Simulation summary

formula & symmetry & case & method & remark & theoretical VBM–CBM gap [eV] & observed \\
\hline
8H-carborundum & - & - & HSE06@PBE & - & 2.69 & band gap 2.86 eV (8H, indirect, exciton gap) \\
Ga$_4$PAsSb$_2$ & Cm & +1.6% (001) biaxial strain, out-of-plane dimension fixed & HSE06 & - & 0.86 & - \\
AlB$_5$P$_6$ & Cm & - & HSE06@PBE & - & 1.72 & - \\
Al$_3$As$_2$P & Cmc2$_1$ & - & HSE06@PBE & - & 2.46 & - \\
NaAgTa$_2$O$_6$ & R3 & - & GW (G0W0 from PBE) & - & 3.48 & - \\
Sc$_2$I$_3$Br$_3$ & R3 & - & r2SCAN+D3(BJ) & - & 2.39 & - \\
orthorhombic tin(II) selenide & Pnma & biaxially strained by -1.2% in the (100) plane & GW (G0W0 from PBE) & - & 0.62 & unstrained SnSe (Pnma): band gap 0.88 eV (polycrystal, 95% dense, UV-Vis-NIR reflectance) \\
hafnium zirconate (HfZrO$_4$) & P-4m2 & biaxially strained by -1.6% in the (110) plane & GW (G0W0 from PBE) & - & 5.81 & - \\
Pt2Pd4GeSi2 & Amm2 & - & PBEsol & - & 0.00 & - \\
Sr$_3$ZrTi$_2$O$_9$ & P-3m1 & +2.25% shear deformation between [11-20] and [0001] & HSE06 & - & 3.69 & - \\
SrSnTi$_2$O$_6$ & P4/mmm & at p = 8 GPa & r2SCAN+rVV10 & - & 1.68 & - \\
NaP$_2$BiSe$_6$ & P2$_1$ & biaxially strained by -1% in the (001) plane & HSE06@PBE & doubtful: the k-points may have missed a band edge, or a crossing of bands & 2.54 & - \\
CdHfSb$_2$ & R3m & at p = 1 GPa & HSE06@PBE & - & 0.98 & - \\
In$_6$As$_3$SbP$_2$ & P31m & uniaxially strained by -3% along [0001] & PBEsol & - & 0.00 & - \\
Ag$_2$PbGeSe$_4$ & I-4 & - & PBE & - & 0.52 & - \\
WTiMo2Te8 & Pmm2 & uniaxial strain ε = +1.5% along [100] & optB88-vdW & - & 0.00 & - \\
Hf$_5$NbC$_2$N$_4$ & P-3m1 & - & PBEsol & - & 0.00 & - \\
cubic SrSnO3 & Pm-3m & - & HSE06@PBE & - & 3.18 & SrSnO3 (perovskite, Pnma): optical gap 4.06 eV \\
CdSO4 (cadmium sulfate) & Cmcm & - & HSE06@PBE & - & 5.18 & - \\
CuCrO2 & C2/m & - & HSE06 & - & 3.11 & CuCrO2 (R-3m): band gap 3.2 eV \\
NbMo$_3$C$_2$N$_2$ & P3m1 & - & r2SCAN+D3(BJ) & - & 0.00 & - \\
HfZr2MoO8 & Pmm2 & - & revPBE & - & 0.57 & - \\
MgZnGe$_2$O$_6$ & R3 & uniaxially strained by -2.4% along [11-20] & HSE06@PBE & - & 4.92 & - \\
NbWMo$_2$Se$_8$ & P3m1 & - & r2SCAN+rVV10 & - & 0.00 & - \\